DFT results

We ran HSE on a (1 0 0)-oriented monoclinic Ca8Sr4Ba surface [C2/m] (12.6 Å thick layer) and found that its density of states within about 0.2 eV of the Fermi level is 1.027 states/eV per atom.
When orthorhombic Sn2Nb2ZrHf [Fmm2] is calculated with GGA-PBEsol, the elastic Debye temperature is 254.2 K.
When a (1 1 0)-oriented tetragonal Ni2WTi3 surface [P4/mmm] (4.4 Å thick layer) is calculated with GGA-PBEsol (remark: doubtful), the density of states within about 0.2 eV of the Fermi level is 1.279 states/eV per atom.
Experiment gives Sn2Mn3 (Pnma) an ordered moment of 3 μB (powder, for Mn, neutron diffraction at low temperature). We ran PBEsol+SOC on rhombohedral Sn2Mn3 [R-3m] (remark: not the ground state) and found that its density of states within about 0.2 eV of the Fermi level is 1.075 states/eV per atom, its largest spin moment on one atom is 1.367 μB and its largest orbital moment on one atom, in size is 0.025 μB.